{"compound": "Sr4SnTe5", "space_group": "I4/mmm", "method": "MACE-MPA-0 (machine-learned potential)", "average volume per atom [A^3/atom]": 37.0}
{"compound": "Heusler YPd2Sn", "system": "under an applied pressure of 10 GPa", "method": "HSEsol", "average volume per atom [A^3/atom]": 17.5, "experiment": "YPd2Sn (Fm-3m) at ambient pressure: volume 18.81 Å³/atom (diffraction)"}
{"compound": "SrBe2PAs", "space_group": "I4mm", "method": "PET-OMAD-S (machine-learned potential)", "average volume per atom [A^3/atom]": 17.1}
{"compound": "Ti2ZrVGe2", "space_group": "P-4m2", "system": "-1% biaxial strain parallel to (001)", "method": "r²SCAN", "average volume per atom [A^3/atom]": 16.5}
{"compound": "NiCuSn2", "space_group": "P-3m1", "method": "SOGGA", "average volume per atom [A^3/atom]": 17.2}
{"compound": "InGa2Al2N5", "space_group": "I-4m2", "method": "PBEsol", "average volume per atom [A^3/atom]": 11.7}
{"compound": "NiPt3Cu8", "space_group": "P-3m1", "method": "HSE06", "average volume per atom [A^3/atom]": 12.8}
{"compound": "SiTe2", "space_group": "Ibam", "method": "LDA", "average volume per atom [A^3/atom]": 30.9}
{"compound": "BaMgGa3", "space_group": "I-4m2", "method": "r²SCAN", "average volume per atom [A^3/atom]": 23.7}
{"compound": "Ca3InO", "space_group": "Pm-3m", "system": "under an applied pressure of 4 GPa", "method": "PBEsol", "average volume per atom [A^3/atom]": 21.0}
{"compound": "Ti2Bi", "space_group": "I4/mmm", "system": "+1% biaxial strain parallel to (100)", "method": "HISS", "average volume per atom [A^3/atom]": 19.7}
{"compound": "FeGa", "space_group": "Pm-3m", "method": "r²SCAN", "average volume per atom [A^3/atom]": 12.7, "experiment": "FeGa (R-3m): volume 13.33 Å³/atom (diffraction)"}
{"compound": "Ti3HfAl8", "space_group": "P3m1", "method": "PBEsol", "average volume per atom [A^3/atom]": 16.0}
{"compound": "wolframite-type InNbO4", "method": "r²SCAN", "average volume per atom [A^3/atom]": 12.1, "experiment": "volume 11.96 Å³/atom (diffraction)"}
{"compound": "NaClF2", "space_group": "R-3m", "method": "PBEsol", "average volume per atom [A^3/atom]": 17.1}
{"compound": "LiNbO3-type LiTaO3", "system": "+4.5% biaxial strain parallel to (0001)", "method": "r²SCAN", "average volume per atom [A^3/atom]": 11.2, "experiment": "unstrained LiTaO3 (R3c): volume 10.56 Å³/atom (diffraction)"}
{"compound": "SrCaF4", "space_group": "I4_1/amd", "method": "LDA", "average volume per atom [A^3/atom]": 13.8}
{"compound": "Ac2YTl3Te6", "space_group": "C2/m", "system": "+2% biaxial strain parallel to (010)", "method": "r²SCAN", "average volume per atom [A^3/atom]": 39.9}
{"compound": "Sc3InBi2O4", "space_group": "Amm2", "method": "r²SCAN", "average volume per atom [A^3/atom]": 17.8}
{"compound": "CaAg4P2", "space_group": "Cmmm", "system": "-1.6% biaxial strain parallel to (001)", "method": "vdW-DF-C09", "average volume per atom [A^3/atom]": 17.8}
{"compound": "Pb3ZnS2Se2", "space_group": "R3m", "method": "HISS", "average volume per atom [A^3/atom]": 26.2}
{"compound": "Zn3CdAt8", "space_group": "P-3m1", "method": "PET-MAD-S 1.6+D3(BJ) (machine-learned potential)", "average volume per atom [A^3/atom]": 34.4}
{"compound": "Ca2La4Sn2PN", "space_group": "I4/mmm", "method": "PBEsol", "average volume per atom [A^3/atom]": 28.1}
{"compound": "ilmenite-type MnNiO3", "system": "-1% biaxial strain parallel to (0001)", "method": "PBEsol", "average volume per atom [A^3/atom]": 8.9}